Simulation summary

Compound & Symmetry & System & Theory & Result & experiment \\
\hline
TiZnCu$_2$S$_4$ & P$\bar{4}$2m, tetragonal & - & HSE06 & formation energy per atom -0.80 eV atom⁻¹ & - \\
Mo$_2$VSi$_6$ & Immm, orthorhombic & (101) face & r²SCAN & work function φ 4.49 eV & - \\
PbCd7Be8Te16 & P-4 & - & r2SCAN+rVV10 & average volume per atom 28.3 Å³/atom & - \\
Cu2TiO3 & Pccm & - & r2SCAN+U & average volume per atom 14.8 Å³/atom & - \\
SnPt$_2$NiSb$_2$ & P6$_3$/mmc, hexagonal & - & r²SCAN & average volume per atom 19.4 Å³/atom & - \\
MoTh$_2$N$_3$ & Immm, orthorhombic & (110) face & r²SCAN & E$_{surf}$ 1.56 J/m² & - \\
Mo$_{17}$MnS$_{36}$ & Amm2, orthorhombic & - & r2SCAN+rVV10 & formation energy per atom -0.95 eV atom⁻¹ & - \\
Sr2ThIr8PbGe6Si2 & P4mm & - & r²SCAN & K$_0$ 120 GPa & - \\
Sc$_2$Sr$_2$O$_5$ & Ima2, orthorhombic & $\mathrm{V_{O}}^{0}$, O-rich & r²SCAN & ΔE$_f$ 6.55 eV & - \\
Re$_4$Mo$_2$V$_3$N$_8$ & Pmn2$_1$, orthorhombic & (010) face & r²SCAN & E$_{surf}$ 2.38 J/m² & - \\
M'-dysprosium tantalate & - & (010) face & r²SCAN & E$_{surf}$ 0.85 J/m² & - \\
TlAuS2 & P4212 & - & r²SCAN & density ρ 7.60 g/cm3; energy relative to competing phases 10 meV atom⁻¹; cohesive energy per atom 3.11 eV atom⁻¹ & - \\
Mo$_3$MgK$_2$O$_8$ & R3m, rhombohedral & - & r²SCAN & density ρ 4.48 g/cm3; cohesive energy per atom 5.28 eV atom⁻¹ & - \\
Ni$_3$Fe & P6$_3$/mmc, hexagonal & - & r²SCAN & average volume per atom 10.8 Å³/atom & Ni3Fe (Pm-3m): volume = 11.14 Å³/atom (diffraction) \\
SnHfN$_2$ & R3m, rhombohedral & - & HSE06 & calculated E$_g$ (direct) 2.36 eV; calculated E$_{gap}$ with SO coupling 1.57 eV; density ρ 8.32 g/cm3; energy relative to competing phases 372 meV atom⁻¹ & - \\
Ta2IrAl3 & P63/mmc & - & r²SCAN & shear modulus 119 GPa; elastic modulus (E) 299 GPa & - \\